DFT results

Rb2HgSe2 (space group I4/mmm) / GGA-PBEsol / elastic stiffness c13: 4.32 GPa / elastic stiffness c33: 32.64 GPa / elastic stiffness c44: 0.48 GPa / Poisson's ratio (Voigt–Reuss–Hill average): 0.368
Ag1 Ba1 La1 S3 (space group Cmcm) / HSE06 hybrid DFT / cell length a: 4.248 Å / lattice constant b: 13.80 Å / lattice parameter c: 10.80 Å / density: 5.041 g/cc / average nearest-neighbour interatomic distance: 2.702 Å / average nearest-neighbor distance around Ag (CN = 4): 2.555 Å
ordered Sn0.5Ge0.5 (space group P3m1), +0.75% biaxial strain parallel to (11-20) / r2SCAN meta-GGA / lowest zone-centre optic mode frequency (negative when imaginary): 37.40 cm^-1
F2 Lu2 O1 Se1 (space group R-3m), +1% biaxial strain parallel to (11-20) / SevenNet-l3i5 (machine-learned potential) / mean atomic volume: 15.0 Å^3/atom
Ge2 Sc1 (space group Cmcm) / HSE06 hybrid DFT / mean atomic volume: 18.3 Å^3/atom
TaFe4Pd (space group F-43m) / HSE06 hybrid DFT (remark: without LO-TO splitting) / highest-frequency Γ mode without LO–TO splitting: 379 cm^-1
Al1 B1 Ga1 In1 P4 (space group Pm) / GFN1-xTB (tight binding) / mean atomic volume: 20.0 Å^3/atom
GdCuMnGe2 (space group I-4m2), -3.6% biaxial strain in the (100) plane, other dimensions held / GGA-PBEsol / lowest zone-centre optic mode frequency (negative when imaginary): 113.7 cm^-1
Cu2 In1 O16 Sc1 W4 (space group C2) / r2SCAN+D3(BJ) / enthalpy of formation: -2.22 eV per atom
InSb (space group P42/mnm) / r2SCAN meta-GGA (remark: doubtful: the gap is so narrow that the bands may be crossed or inverted) / calculated bandgap energy: 0.10 eV; vs measured: InSb (zinc blende, F-43m): band gap 0.24 eV
YScW10 (space group C2/m) / GAM / mean atomic volume: 16.8 Å^3/atom
Ag8 Cu1 (space group I4/mmm) / GGA-PBEsol / calculated bandgap energy: 0.00 eV
Cd2 Nb2 S7 (space group C2/m) / HSE06 hybrid DFT / enthalpy of formation: -0.73 eV per atom
Bi1 Cu1 Sn1 Te1 (space group R3m) / PET-MAD-S 1.6 (machine-learned potential) / incompressibility: 41 GPa
Ba2 Lu2 O5 (space group P4/mmm), +1.5% biaxial strain parallel to (001) / r2SCAN meta-GGA / cell length a: 4.372 Å / lattice parameter c: 8.224 Å / density: 7.444 g/cc / average nearest-neighbour interatomic distance: 2.317 Å / minimum distance from Ba to its nearest neighbors: 2.809 Å / longest Ba bond length in the first coordination shell: 3.208 Å
Ga1 Hf4 Pd1 (space group I422) / PET-MAD-S 1.6 (machine-learned potential) (remark: without LO-TO splitting) / highest-frequency Γ mode without LO–TO splitting: 241 cm^-1
Cu1 O1 Se1 Y1 (space group P4/nmm), P = 10 GPa / N12 / static dielectric constant κ: 15.7
Ti2Cr2C3 (space group C2/m) / HSE06 hybrid DFT (remark: without LO-TO splitting) / highest-frequency Γ mode without LO–TO splitting: 777 cm^-1
alpha-B / PET-OMAD-S (machine-learned potential) / mean atomic volume: 7.2 Å^3/atom; vs measured: volume 7.32 Å³/atom (diffraction)
BeCuAs (space group R-3m) / r2SCAN meta-GGA / calculated smallest direct gap: 1.598 eV
LuSbO4 (space group I41/a) / GGA-PBEsol (remark: doubtful: the cell is unstable against strain in DFT) / elastic stiffness c11: 284.9 GPa / elastic stiffness c12: 137.9 GPa / elastic stiffness c13: 77.17 GPa / elastic stiffness c33: 231.5 GPa / elastic stiffness c44: 25.90 GPa
Al7P2As3Sb2 (space group R3m) / PET-OMAD-S+D3(BJ) (machine-learned potential) (remark: without LO-TO splitting) / highest-frequency Γ mode without LO–TO splitting: 448 cm^-1
Ir9 Nb1 Ti2 (space group P-3m1) / r2SCAN meta-GGA / density: 18.28 g/cc / average nearest-neighbour interatomic distance: 2.729 Å / cell length a: 5.478 Å / lattice parameter c: 6.708 Å / average nearest-neighbor distance around Ti (CN = 12): 2.736 Å / average nearest-neighbor distance around Nb (CN = 12): 2.743 Å
Au1 H5 Rb2 (space group I4mm), +3.6% biaxial strain parallel to (001) / HSE06 hybrid DFT / cell length a: 6.214 Å / lattice parameter c: 8.750 Å / density: 3.666 g/cc / average nearest-neighbour interatomic distance: 2.041 Å / minimum distance from Rb to its nearest neighbors: 3.109 Å / longest Rb bond length in the first coordination shell: 3.196 Å
phi-AgIn2 / GGA-PBEsol / cell length a: 6.827 Å / lattice parameter c: 5.600 Å / density: 8.588 g/cc / average nearest-neighbour interatomic distance: 2.892 Å; vs measured: a = 6.869, c = 5.604 Å (tetragonal)
Li3 S1 Sb1 Se3 (space group Cm) / GGA-PBEsol / enthalpy of formation: -0.76 eV per atom
ordered In0.375Ga0.625Se0.625S0.375 (space group P3m1), +1.5% biaxial strain parallel to (0001), zero out-of-plane strain / r2SCAN+D3(BJ) / total energy per atom referenced to zero strain: 4.131 meV/atom / half-trace of the in-plane stress tensor (compression negative): 1.696 GPa
ordered Hg0.8Cd0.2S (space group R3m) / GGA-PBEsol / mean atomic volume: 25.2 Å^3/atom
Hf1 Se4 Sr2 (space group I4/mmm), keeping the Ba2HfSe4 lattice / WC / calculated bandgap energy: 0.42 eV
Hf1 Nb1 Te6 Zr1 (space group P3m1), +1.6% biaxial strain parallel to (0001), zero out-of-plane strain / r2SCAN+rVV10 / average nearest-neighbour interatomic distance: 2.875 Å / minimum distance from Zr to its nearest neighbors: 2.898 Å / longest Zr bond length in the first coordination shell: 2.899 Å
In4AlPAs4 (space group Imm2), +3% uniaxial strain along [100], other dimensions held / SOGGA11 / calculated bandgap energy: 0.16 eV
Be3Zn2Se2Te3 (space group R3m) / GGA-PBEsol / lowest zone-centre optic mode frequency (negative when imaginary): 38.37 cm^-1